Simulation summary

Task: estimate the GGA-PBE result for the (110) surface of HfCu (Pm-3m) (11.3 Å film) (remark: doubtful: it includes the strain energy of another functional's geometry).
Answer: specific surface energy 1.75 J m-2

Q: What does GGA-PBEsol give for ScLa$_{2}$FeO$_{6}$ (#148) (remark: not the ground state; doubtful)?
A: The density ρ is 6.310 g cm⁻³, the mean nearest-neighbour (NN) spacing is 2.086 Å, the lattice parameter a is 5.661 Å and the lattice constant c is 13.50 Å.

Q: What does GGA-PBEsol give for F$_{O}$ (site 3 of 8) in ordered Sn$_{0.5}$Si$_{0.5}$O$_{2}$ (#4) (substitution level 1/16)?
A: The ΔE$_{sub}$ is 1.28 eV.

Task: estimate the GGA-PBE result for the (11-20) face of TaInS$_{2}$ (#187) (4.9 Å thick film) (remark: doubtful: it includes the strain energy of another functional's geometry).
Answer: specific surface energy 1.06 J m-2

Task: estimate the GGA-PBEsol result for the (010) surface of ScAlN2 (C2/m) (7.6 Å film).
Answer: electron affinity (EA) 3.21 eV

Task: estimate the r²SCAN result for In3NP2 (P3m1).
Answer: calculated HOMO-LUMO energy gap ΔE$_{HL}$ 0.000 eV

Q: What does PET-OMat-S+D3(BJ) (machine-learned potential) give for a sheet of In4TeSSe2 (Cm) (2 layers)?
A: The cleaving energy is 0.31 J m-2.

Task: estimate the HSE06@PBE result for a sheet of MoSSe (#164) (2L).
Answer: calculated bandgap 1.71 eV
Experiment gives MoSSe (P3m1) an optical gap of 1.78 eV (film, 1 layer, 0 K, photoluminescence of the neutral exciton).

Task: estimate the PBE0@PBE result for the (1 0 0) face of ZnO (#136) (11.1 Å thick film).
Answer: electron affinity (EA) 3.98 eV
Experimentally, ZnO (P63mc) has an electron affinity of 4.3 eV (quoted as conduction band energy).

Q: What does PBE+D3(BJ) give for Cd substituting for Ag in AgCuGa2Se4 (I-4) (1 in 4) (remark: doubtful: it includes the strain energy of another functional's geometry)?
A: The ΔE$_{sub}$ is 0.15 eV.

Q: What does MS2 give for a neutral Sn vacancy in SnSi2C3 (P3m1) (24-atom cell, from the pure elements) (remark: doubtful: it includes the strain energy of another functional's geometry)?
A: The formation energy is 4.71 eV.

Q: What does GGA-PBE give for NaMnFeAs$_{2}$ (#67) (remark: doubtful: it includes the strain energy of another functional's geometry)?
A: The heat of formation is -0.19 eV per atom.